DFT results

PET-MAD-S 1.6+D3(BJ) (machine-learned potential) run on hexagonal InGaSSe (space group No. 186) finished: E_f = -0.69 eV/atom
MACE-MPA-0 (machine-learned potential) run on rhombohedral Pt₂Al₃ (space group No. 166) finished: E_f = -0.63 eV/atom; vs measured: Pt2Al3 (P-3m1): formation enthalpy = -475 kJ/mol (quoted from the de Boer and Pretorius compilations)
r2SCAN+D3(BJ)-ATM run on monoclinic Cs₂Na₃LiF₆ (space group No. 5) finished: E_f = -2.95 eV/atom
DFT (LDA) run on tetragonal Au₂CdSiTe₄ (space group No. 121) (remark: doubtful: it includes the strain energy of another functional's geometry) finished: E_f = -0.04 eV/atom
DFT-PBEsol run on HgGaS2 (space group I4/mcm) finished: E_f = -0.41 eV/atom
LAK run on hexagonal Ti₃Mo₃Ge₂Si (space group No. 189) finished: E_f = -0.50 eV/atom
DFT-PBEsol run on tetragonal Ba₂OPo (space group No. 129) finished: E_f = -2.14 eV/atom
DFT (LDA) run on BePbGe2P4 (space group I-4) (remark: doubtful: it includes the strain energy of another functional's geometry) finished: E_f = 0.08 eV/atom
SOGGA run on tetragonal Hf₃Ru₂Pt (space group No. 123) finished: E_f = -0.81 eV/atom
r2SCAN+D3(BJ) run on tetragonal CdHgZn₂S₄ (space group No. 82) finished: E_f = -0.79 eV/atom
DFT (r2SCAN) run on orthorhombic LaYRhNi (space group No. 38) finished: E_f = -0.56 eV/atom
PET-MAD-S 1.6 (machine-learned potential) run on orthorhombic In₂Ga₄PAs₅ (space group No. 25) finished: E_f = -0.42 eV/atom